First-principles data

## CdCl2-type anhydrous magnesium chloride, 2D sheet, 1-layer slab
PET-MAD-S 1.6+D3(BJ) (machine-learned potential) results
E_form: -2.18 eV atom⁻¹

## GaAlAsBi (R3m, no. 160)
PET-OMat-S (machine-learned potential) results
E_form: -0.08 eV atom⁻¹

## TaNbO5 (P2/m, no. 10)
DFT-PBE results
E_form: -2.73 eV atom⁻¹

## rhombohedral dibismuth triselenide (R-3m, no. 166)
DFT (LDA) results
E_form: -0.32 eV atom⁻¹
measured: formation enthalpy = -0.3016 eV/atom (298.15 K)

## W4Se5Te3 (P3m1)
DFT (LDA) results
remark: doubtful: it includes the strain energy of another functional's geometry
E_form: -0.38 eV atom⁻¹

## SnBiSbTe4 (R3m, no. 160), 2D sheet, 1-layer slab
SCAN results
remark: doubtful: it includes the strain energy of another functional's geometry
E_form: -0.14 eV atom⁻¹

## Ti3Mo3Ga4 (Amm2, no. 38)
LAK results
remark: doubtful: it includes the strain energy of another functional's geometry
E_form: -0.31 eV atom⁻¹

## LiBiHfTiO6 (R3, no. 146)
DFT-PBEsol results
E_form: -2.61 eV atom⁻¹

## BaZrO3 (Imma)
DFT-PBE results
E_form: -3.29 eV atom⁻¹
measured: BaZrO3 (Pm-3m): formation enthalpy = -1779.4 kJ/mol

## La3YAl4O12 (Im-3m, no. 229)
DFT-PBE results
E_form: -3.24 eV atom⁻¹

## ε-dititanium nitride (P4_2/mnm, no. 136)
DFT (LDA) results
E_form: -1.70 eV atom⁻¹
measured: formation enthalpy = -1.373 eV/atom (handbook value quoted as experimental)

## Al3GaO6 (R3, no. 146)
MS2 results
remark: doubtful: it includes the strain energy of another functional's geometry
E_form: -2.78 eV atom⁻¹

## bismuth antimonide (BiSb) (P2/c, no. 13)
PET-MAD-S 1.6 (machine-learned potential) results
E_form: 0.00 eV atom⁻¹

## MgCdCl4 (C2/m, no. 12), 2D sheet, 1-layer slab
DFT-r2SCAN results
remark: doubtful: it includes the strain energy of another functional's geometry
E_form: -1.73 eV atom⁻¹

## W2CrMoO12 (Imm2, no. 44)
DFT-r2SCAN results
E_form: -1.97 eV atom⁻¹

## Cr2CN (P-3m1, no. 164)
DFT-PBEsol results
remark: doubtful
E_form: -0.21 eV atom⁻¹

## Ge2Sc2S5 (P-3m1)
rev-vdW-DF2 results
E_form: -1.26 eV atom⁻¹

## 2H Cu3Al martensite
DFT-r2SCAN results
remark: doubtful: it includes the strain energy of another functional's geometry
E_form: -0.20 eV atom⁻¹
measured: Cu3Al (phase not stated): formation enthalpy = -16.8 kcal/mol (298 K)

## SnGeO4 (Cmmm, no. 65)
DFT-PBE results
E_form: -1.55 eV atom⁻¹

## Ru2CoSn (Fm-3m, no. 225)
PET-OMat-S (machine-learned potential) results
E_form: 0.16 eV atom⁻¹

## Ge2SSe (P2_1/m, no. 11), 2D sheet, 1-layer slab
PET-MAD-S 1.6 (machine-learned potential) results
remark: doubtful: it includes the strain energy of another functional's geometry
E_form: -0.16 eV atom⁻¹

## Lu3TaO7 (C222_1, no. 20)
MACE-MPA-0 (machine-learned potential) results
E_form: -3.63 eV atom⁻¹

## Cd3ZnTe2S2 (Cmm2, no. 35)
DFT (LDA) results
E_form: -0.47 eV atom⁻¹

## Ni2GeSi (Pmm2)
PET-OMat-S (machine-learned potential) results
E_form: -0.30 eV atom⁻¹